Computed values

Crystal  Symmetry  System  Theory  Remark  Result  lab value
Hg4 Se3 Te1  P$\bar{4}$3m  -  DFT (PBE)  -  B$_{0}$ 40 GPa  -
InPb4Te5  I4/mmm  (110) surface, 12.8 Å film  DFT (PBE)  doubtful: it includes the strain energy of another functional's geometry  surface energy γ 0.1 J/m2  -
wurtzite BP  -  -  HSEsol  -  calculated bandgap energy 1.5 eV  BP (adamantine, F-43m): band gap 2.0 eV (300 K)
cubic AlSb(110)  -  d$_{slab}$ = 13.2 Å  HSE06@PBE  -  ionisation energy 5.1 eV  ionisation energy 5.22 eV ((110) face)
As1 Cd2 P3  C2  silver on the cadmium site (Ag$_{\mathrm{Cd}}$), 1 in every 8 substituted  r2SCAN meta-GGA  -  energy of substitution 1.2 eV  -
monoclinic InSe  -  2D sheet, layer count 2  LAK  -  calculated bandgap energy 2.1 eV  InSe (gamma, layered, R3m): optical gap 1.9 eV (few layers, 2 layers, photoluminescence)
rock-salt PbTe  -  -  PET-OMAD-S (machine-learned potential)  -  v$_{L}$ (polycrystal) 2.816 km s⁻¹; polycrystalline transverse sound velocity 1.543 km s⁻¹; Debye temperature derived from elastic moduli 159.0 K  longitudinal speed of sound 2900 m/s (NaCl type), transverse speed of sound 1610 m/s (rock-salt, ultrasonic), Debye temperature 135.9 K (diffraction, average of cation and anion sublattice values from atomic displacements, laboratory powder XRD)
Al1 Ga5 N6  P31m  neutral aluminum self-interstitial (Al$_{\mathrm{i}}$), 36-atom simulation cell  PBE+D3(BJ)  -  net spin magnetization integrated over the cell 0.926 μ_B; largest local spin magnetic moment μ$_{spin}$ 0.136 μ_B  -
InBP2  R3m  (11-20) surface, 3.6 Å film  r²SCAN+SOC  -  E$_{vac}$ − E$_{CBM}$ 4.1 eV  -
β-Ge$_{3}$N$_{4}$  P6$_{3}$/m  oxygen on the nitrogen site (O$_{\mathrm{N}}$) (site 1 of 2), 6.25% O substitution  DFT (PBEsol)  -  unit-cell edge length a 8.154 Å; unit-cell parameter c 3.113 Å; mean dopant-site bond length (CN = 3) 1.929 Å; volumetric strain based on volume per atom 2.001 %  -
TaNbRu6  P4/mmm  Ag substituting for Ru (next to 8 Ru and 4 Ta), 1 in 24  PET-OMat-S (machine-learned potential)  -  energy of substitution 0.9 eV  -
Al5 Co2(100)  C2/m  d$_{slab}$ = 11.1 Å  DFT-LDA  -  surface energy γ 1.7 J/m2  -